Simulation summary

Nb7Mo in P4/mmm, -1.5% biaxial strain in the (110) plane
functional: HSE
calculated VBM–CBM gap: 0.00 eV

Ag2SiSe3 in Cmc21
functional: WC
calculated VBM–CBM gap: 0.40 eV

cubic Co2GaGe in Fm-3m, no. 225
functional: HSE
calculated VBM–CBM gap: 0.00 eV

orthorhombic Ag5Pd3Al in Imm2, no. 44
functional: MS2
calculated VBM–CBM gap: 0.00 eV

trigonal Sn3In2Se6 in P-31m, no. 162
functional: HSE
calculated VBM–CBM gap: 0.00 eV

trigonal KIrS2 in P-3m1, no. 164
functional: GW (G0W0@HSE06)
calculated VBM–CBM gap: 2.58 eV

rhombohedral Hg2Cd3S4Te in R3m, no. 160, biaxially strained by +1.5% in the (10-10) plane
functional: HSE
calculated VBM–CBM gap: 0.00 eV

IrRu7 in Fm-3m
functional: r²SCAN
calculated VBM–CBM gap: 0.00 eV

Pd3TeSSe4 in P3m1
functional: HSE
calculated VBM–CBM gap: 0.00 eV

eta2-AlCu, biaxially strained by +1.5% in the (001) plane
functional: r²SCAN
calculated VBM–CBM gap: 0.00 eV
experimental value: unstrained AlCu (C2/m): band gap 0 eV (metallic, no gap)

RuPd2NiSi4 in Pm, +1% uniaxial strain along [010]
functional: GGA-PBEsol
calculated VBM–CBM gap: 0.00 eV

VZnCd2Pb3 in C2/m, on the lattice of VZnCd2Ga3
functional: HSE12
calculated VBM–CBM gap: 0.00 eV

hexagonal CaAu2 in P6/mmm, no. 191
functional: r²SCAN
calculated VBM–CBM gap: 0.00 eV

trigonal Ba3SrFe2O9 in P-3m1, no. 164
functional: GGA-PBEsol
calculated VBM–CBM gap: 0.82 eV

trigonal Ba3MnSb2O6 in P-3m1, no. 164, at 3 GPa
functional: HSE
calculated VBM–CBM gap: 0.00 eV

MAX-phase Zr2InN, biaxially strained by +1.6% in the (0001) plane
functional: HISS
calculated VBM–CBM gap: 0.00 eV

Ba4NiBiO8 in Cmmm, +1.5% uniaxial strain along [001]
functional: AM05
calculated VBM–CBM gap: 0.00 eV

rhombohedral NaLaIn2I6 in R3, no. 146, -1.5% uniaxial strain parallel to [0001]
functional: SCAN
calculated VBM–CBM gap: 3.01 eV

rhombohedral Rb2K2ZnP2 in R-3m, no. 166
functional: RS-DDH
calculated VBM–CBM gap: 1.93 eV

C20H12As4S4 in C2/c
functional: rVV10
calculated VBM–CBM gap: 1.00 eV

hexagonal Hf2FeN in P6_3/mmc, no. 194
functional: HSE12s
calculated VBM–CBM gap: 0.00 eV

HfZrMo2N4 in P3m1
functional: HSEsol
calculated VBM–CBM gap: 0.00 eV

InS in Pnnm, +0.5% uniaxial strain along [001]
functional: HSE
calculated VBM–CBM gap: 2.55 eV
experimental value: unstrained InS (Pnnm): band gap 1.9 eV (single crystal, 300 K, optical measurements)

orthorhombic MoPtGa in Cmmm, no. 65, -1% uniaxial strain parallel to [100]
functional: HISS+SOC
calculated VBM–CBM gap: 0.00 eV

orthorhombic Ag5Al in Cmmm, no. 65, in the Pt5Al lattice
functional: GGA-PBEsol
calculated VBM–CBM gap: 0.00 eV

monoclinic ZnHfNbC in P2/m, no. 10, in the MgHfNbC lattice
functional: optB88-vdW
calculated VBM–CBM gap: 0.00 eV

monoclinic Y4AsP2Sb in P2/m, no. 10
functional: GGA-PBEsol
calculated VBM–CBM gap: 0.00 eV

W4Ta3Mo9 in Pm-3m, +2.4% biaxial strain in the (110) plane
functional: r²SCAN
calculated VBM–CBM gap: 0.00 eV

hexagonal Y3NiAl3Ge2 in P-62m, no. 189
functional: PBEsol+DMFT
calculated VBM–CBM gap: 0.00 eV

Sc5Sn4 in C2/m
functional: HSE
calculated VBM–CBM gap: 0.00 eV

trigonal BaCd2P2 in P-3m1, no. 164, biaxially strained by +3% in the (11-20) plane
functional: TPSS
calculated VBM–CBM gap: 0.54 eV
experimental value: unstrained BaCd2P2 (P-3m1): band gap 1.51 eV (extrapolated with Varshni's formula, for 0 K, by photoluminescence)

tetragonal Co2Ag2Ni in I4mm, no. 107
functional: HSE
calculated VBM–CBM gap: 0.00 eV